First-principles data

Q: What does PET-MAD-S 1.6 (machine-learned potential) give for SrPd2In [Pmma] (-1% biaxial strain parallel to (001))?
A: The strain energy E_s is 1.649 meV per atom and the mean in-plane normal stress in the tension-positive convention is -1.174 GPa.

Experimentally, CuInTe2 (I-42d) has a band gap of 0.95 eV.
Task: estimate the HSE06 result for CuInTe2 [I-42d].
Answer: theoretical band gap E_g 1.0 eV

Q: What does SCAN give for NiPt3S4 [Fmmm] (remark: doubtful: the gap is so narrow that the bands may be crossed or inverted)?
A: The theoretical lowest direct band-gap energy E_dir is 0.036 eV.

Task: estimate the AM05 result for LaPdAs [P-6m2].
Answer: mean atomic volume 22 A^3/atom

Task: estimate the mBEEF result for MgNi2Al [P63/mmc].
Answer: E_form -0.4 eV per atom

Task: estimate the PET-OMat-S (machine-learned potential) result for NbFe2Co8 [C2/m] (strained +5.4% in shear between [010] and [100]).
Answer: strain energy E_s 11.88 meV per atom and shearing stress 6.075 GPa

Q: What does HSE06+D3 give for C10H14O4Pt [P-1] (-0.8% biaxial strain in the (001) plane) (remark: doubtful)?
A: The harmonic mean of the directional hole effective masses is 2.085 m_e.

Q: What does PBEsol give for Sc3Fe2Au [P4/mmm]?
A: The bulk elastic modulus is 126 GPa.

Q: What does GAM give for La2Ni2Au [Cmmm] ((001) biaxial strain, ε_∥ = -2.4%, ε_⊥ = 0)?
A: The density of states within about 0.2 eV of the Fermi energy is 0.857 states/eV per atom, the strain energy E_s is 14.61 meV per atom and the mean in-plane normal stress in the tension-positive convention is -3.558 GPa.

Q: What does r²SCAN give for Ca4Ir4Ga2SiGe [I4mm]?
A: The a-axis lattice constant is 5.970 Å, the unit-cell parameter c is 13.80 Å, the calculated density is 7.894 g/cm3 and the average distance from each atom to its closest neighbor is 2.644 Å.

Q: What does r²SCAN give for Ta5Fe [Cmmm] (ferromagnetic (001) sheets with alternating magnetization)?
A: The density of states within about 0.4 eV of the Fermi energy is 1.014 states/eV per atom, the largest single-site spin moment (m_max) is 1.445 μ_B and the total energy with respect to the ferromagnetically initialised solution is 80.75 meV per Fe atom.

Q: What does PBEsol give for Cu2TiO4 [Fd-3m]?
A: The E_form is -1.6 eV per atom.

Q: What does B3LYP give for Zn5HgSe3Te3 [P3m1] (strained +6.75% in shear between [11-20] and [1-100])?
A: The theoretical band gap E_g is 1.3 eV.

Task: estimate the rev-vdW-DF2 result for NaHSe [P4/nmm].
Answer: harmonic mean of the directional hole effective masses 1.113 m_e and 50th-percentile optical transition energy 6.231 eV

Task: estimate the PBEsol result for CdZn3Te4 [I-42m].
Answer: mean atomic volume 29 A^3/atom

Task: estimate the PET-OMat-S (machine-learned potential) result for BaAuSn [Pnma].
Answer: arithmetic mean of the Voigt and Reuss shear moduli 14.57 GPa, isotropic Young's modulus in the Voigt–Reuss–Hill (VRH) scheme 38.97 GPa, ν_H 0.337, longitudinal sound velocity v_l (polycrystalline) 2.646 km/s, polycrystalline shear wave velocity 1.311 km/s and Debye temperature derived from elastic moduli 141.7 K

In the lab, RbLuS2 (R-3m) shows a volume of 26.25 Å³/atom (293 K, diffraction).
Task: estimate the r²SCAN result for RbLuS2 [P63/mmc].
Answer: mean atomic volume 26 A^3/atom

Q: What does PBEsol give for Ga3Al3N5As [Pmm2]?
A: The density of states within about 0.4 eV of the Fermi energy is 0.108 states/eV per atom.

Experimentally, unstrained SiC (6H, P63mc) has a hole mass of 1 m_e (single overall value).
Q: What does GFN1-xTB (tight binding) give for 87R-SiC [R3m] (+0.8% biaxial strain parallel to (0001)) (remark: doubtful: the result may have an error that comes from the set-up or the analysis)?
A: The harmonic mean of the directional hole effective masses is 0.869 m_e.

Q: What does PBEsol+D3(BJ) give for GaAl5SbAs5 [Pmm2] (strained +3% in shear between [100] and [010])?
A: The harmonic mean of the directional hole effective masses is 0.214 m_e.

Task: estimate the PBEsol result for ScTi2Cr3 [P4/mmm] (remark: doubtful).
Answer: density of states within about 0.4 eV of the Fermi energy 1.286 states/eV per atom and largest single-site spin moment (m_max) 2.439 μ_B

Task: estimate the rev-vdW-DF2 result for SnPt3S8 [C2/m] (+2.4% biaxial strain parallel to (100)).
Answer: mean atomic volume 20 A^3/atom

Task: estimate the CHGNet 0.3.0 (machine-learned potential) result for RbCrSe2O8 [P-3].
Answer: mean atomic volume 16 A^3/atom

Q: What does OFR2 give for Ti3PO2 [P-3m1]?
A: The E_form is -1.9 eV per atom.